compound, symmetry, system, theory, remark, ionization potential (IP) [eV], lab value
HgZnSe2, P3m1, "(11-20) surface, 8.3 Å film", LAK, -, 5.9, -
GeSiC2(110), No. 122, 11.1 Å layer with hydrogen surface passivation, DFT-PBE, -, 4.8, -
In3Al2P2As3, R3m, "(11-20) surface, 6.2 Å film", DFT-r2SCAN, -, 5.5, -
AlInMgO4(11-20), No. 160, 8.2 Å thick layer, DFT-PBE, -, 5.8, -
SnGeO4(001), No. 113, 18.3 Å thick layer, DFT-r2SCAN, -, 6.1, -
cubic BAs(110), No. 216, 8.4 Å thick layer, DFT-r2SCAN, -, 5.4, -
MgCd2Se3(100), No. 119, 6.4 Å thick layer, DFT (LDA), -, 5.8, -
TiO2(001), No. 62, 13.6 Å thick layer, DFT (LDA), -, 6.8, "TiO2 (P42/mnm): ionisation energy 7.36 eV (single crystal, (001) face, photoelectron spectroscopy)"
Mo3S4Te2, Cm, "sheet, 2 layers", DFT-PBE, doubtful, 3.8, -
CaSO4(110), No. 216, 9.0 Å thick layer, DFT-PBE, -, 6.6, -
PVC2, -, free-standing 2D crystal, DFT-r2SCAN, doubtful, 6.4, -
InAlSc4N6(010), No. 65, 6.7 Å thick layer, RPBE, -, 3.5, -
Mo3S5Se, No. 8, "free-standing 2D crystal, 1 layer thick", DFT (LDA), doubtful, 6.2, -
wurtzite InN(10-10), No. 186, 9.2 Å thick layer, DFT (LDA), -, 5.5, -
Zn4SSe2Te(11-20), No. 156, 8.0 Å thick layer, DFT-PBEsol, -, 5.6, -
PtS2, No. 164, "free-standing 2D crystal, 4 monolayers", HSE03, -, 5.7, -
zinc blende AlP(110), -, 9.7 Å thick layer, DFT-PBE, -, 5.7, -
H4FeMnO4, No. 10, "free-standing 2D crystal, 2 monolayers", PW91, not the ground state, 1.3, -
AlInP2(010), No. 26, 6.9 Å thick layer, HSE06@PBE, "doubtful: the step to a band edge, which was taken from another method's bands, may not hold here", 5.9, -
GaInSe2, -, "cadmium substituting for indium (Cd_In) in a sheet, 25% Cd doping", DFT-HSE06, doubtful, 6.6, -
monoclinic Cu2GeS3(010), No. 9, 16.7 Å thick layer, DFT-r2SCAN, -, 5.2, -
Sb4SeTe5(010), No. 12, 8.5 Å thick layer, WC, -, 4.8, -
TaLaO4(010), No. 13, 5.7 Å thick layer, r²SCAN+D3(BJ)-ATM, -, 7.1, -
BiSbSeTe2, -, "neutral Te vacancy (site 4 of 4) in a sheet, 20-atom cell", DFT-r2SCAN, doubtful, 4.9, -
InScYN3(010), No. 44, 7.1 Å thick layer, DFT-PBEsol, -, 3.8, -
β-NaFeO2-type GaLiS2(100), -, 9.8 Å thick layer, DFT (LDA), -, 6.2, -
Pb5S3SeTe, R3m, "(11-20) surface, 4.3 Å film", DFT-PBEsol, -, 4.8, -
Ti2N2ClBr, No. 160, "free-standing 2D crystal, 1 layer thick", DFT (LDA), doubtful, 6.0, -
SnCdS2, No. 160, "free-standing 2D crystal, 3 monolayers", PBE+D3(BJ), doubtful, 4.5, -
CaGe2, P63mc, "(11-20) surface, 8.0 Å film", DFT-PBE, -, 4.1, -
Al2GaInS6(010), No. 8, 5.5 Å thick layer, DFT-PBEsol, -, 6.1, -
GaAlN2(11-20), No. 156, 6.3 Å thick layer, PBE0@PBE, -, 7.1, -